Computed values

Hf2Pd3 (space group Cmcm) by r2SCAN → ⟨V_Bader⟩(Hf) 13.4 Å³, ⟨V_Bader⟩(Pd) 20.0 Å³
Rb3Mg2CdF9 (space group P-3m1) by r2SCAN + spin-orbit coupling → r2SCAN Eg w/ SOC 6.32 eV
CuSe2Cl (space group P21/c) by r2SCAN+rVV10 → Vzz(Cu) 4.43 ×10²¹ V/m², asymmetry parameter of the electric field gradient at Cu 0.32, absolute value of eQV_zz/h at the copper nucleus 23.5 MHz, highest NQR transition frequency for Cu 12.0 MHz, Vzz(Cl) -6.97 ×10²¹ V/m², asymmetry parameter of the electric field gradient at Cl 0.92
TlGeAsO4 (space group P21/m) by r2SCAN + spin-orbit coupling → r2SCAN Eg w/ SOC 3.34 eV
Rb2HgB9Se9 (space group P-1) by r2SCAN → hole effective mass mh* at 2° to the [011] axis 1.2 m₀, hole effective mass mh* at 12° to the [01−1] axis 7.3 m₀, effective hole mass along a direction tilted 11° from the normal to the b–c plane 15 m₀
Zr2IrAl (space group P21/m, no. 11) by r2SCAN → average interband dielectric loss factor ε″ over the 800–2500 nm band 34
defect chalcopyrite CdAl2Te4 by r2SCAN+rVV10 → mean Bader charge on cadmium atoms 0.59 e, mean Bader charge on aluminum atoms 1.99 e, mean Bader charge on tellurium atoms -1.14 e
Fr3Mn2Br8 (space group R-3m, no. 166) by r2SCAN+U+rVV10 → V/N 38.2 Å^3/atom
K2F3 (space group Imma) by r2SCAN → conduction-band effective mass 7.50 m₀
Sr3LaAl3TaO12 (space group Cmmm, no. 65) by r2SCAN → shortest Al–O bond length 1.88 Å, shortest Ta–O bond length 1.94 Å, shortest La–O bond length 2.62 Å, shortest Sr–O bond length 2.64 Å
Cu3AsS3 (space group C2/c, no. 15) by r2SCAN → shortest Cu–S bond length 2.23 Å, shortest As–S bond length 2.29 Å
ramanite-(Cs) (CsB5O6(OH)4·2H2O) by r2SCAN → r2SCAN band gap before spin-orbit correction 6.46 eV
CsNaPtAs2 (space group Cmcm, no. 63) by r2SCAN + spin-orbit coupling → valence-band spin splitting Δv 0.00 meV, valence-band spin-splitting constant 0.00 eV Å, SOC-induced conduction-band spin splitting 0.00 meV, spin-splitting coefficient αCB 0.00 eV Å
SrMgAl2Sn (space group Imm2) by r2SCAN → bare intraband plasma frequency ħω_p 3.09 eV, smallest eigenvalue of the unscreened plasma frequency tensor 2.66 eV, ħω of the lowest plasmon 12.28 eV, fraction of incident sunlight absorbed by an opaque specimen 46 %, VLT (10 nm film) 16 %, width of the hyperbolic region 0.00 eV
Rh2MoIn (space group P4/mmm, no. 123) by r2SCAN → second-order elastic constant C11 400 GPa, second-order elastic constant C12 101 GPa, second-order elastic constant C13 157 GPa, second-order elastic constant C33 313 GPa, second-order elastic constant C44 115 GPa, second-order elastic constant C66 76.1 GPa
HfTiAuN (space group Cmcm, no. 63) by r2SCAN → mean Bader charge on hafnium atoms 1.81 e, mean Bader charge on titanium atoms 1.47 e, mean Bader charge on gold atoms -1.31 e, mean Bader charge on nitrogen atoms -1.98 e
YCu2Ga (space group P63/mmc, no. 194) by r2SCAN → E_form -0.40 eV/atom
MnFe5 (space group Amm2, no. 38) by r2SCAN → net spin moment 2.96 μB per atom
Hf2Ti3TaN6 (space group C2/m) by r2SCAN → V/N 10.4 Å^3/atom
SrLaO2I (space group Cmcm, no. 63) by r2SCAN+rVV10 → second-order elastic constant C44 10.7 GPa, second-order elastic constant C55 34.9 GPa, second-order elastic constant C66 10.2 GPa
Ga2Te2Se (space group Imm2, no. 44) by r2SCAN+rVV10 → bulk elastic modulus 31 GPa; vs experimental value: Ga2Te2Se (defect zincblende, semi-periodic 2D vacancy structures, F-43m): bulk modulus 40.5 GPa (powder, 300 K, high-pressure X-ray diffraction in diamond anvil cell)
C10H11ClO4S (space group P21, no. 4) by r2SCAN+rVV10 → shortest C–H bond length 1.08 Å, shortest C–O bond length 1.21 Å, shortest C–C bond length 1.38 Å, shortest O–S bond length 1.43 Å, shortest C–Cl bond length 1.77 Å
Rb2Cd2TeSe2 (space group C2/m, no. 12) by r2SCAN+rVV10 → shortest Cd–Se bond length 2.70 Å, shortest Cd–Te bond length 2.76 Å, shortest Rb–Te bond length 3.56 Å
PtGaAl (space group F-43m, no. 216) by r2SCAN → bare intraband plasma frequency ħω_p 8.35 eV, ħω of the lowest plasmon 16.57 eV, Q_LSP (−ε′/ε″) at 633 nm 3.5, fraction of incident sunlight absorbed by an opaque specimen 19 %, VLT (10 nm film) 53 %, average interband dielectric loss factor ε″ over the 800–2500 nm band 21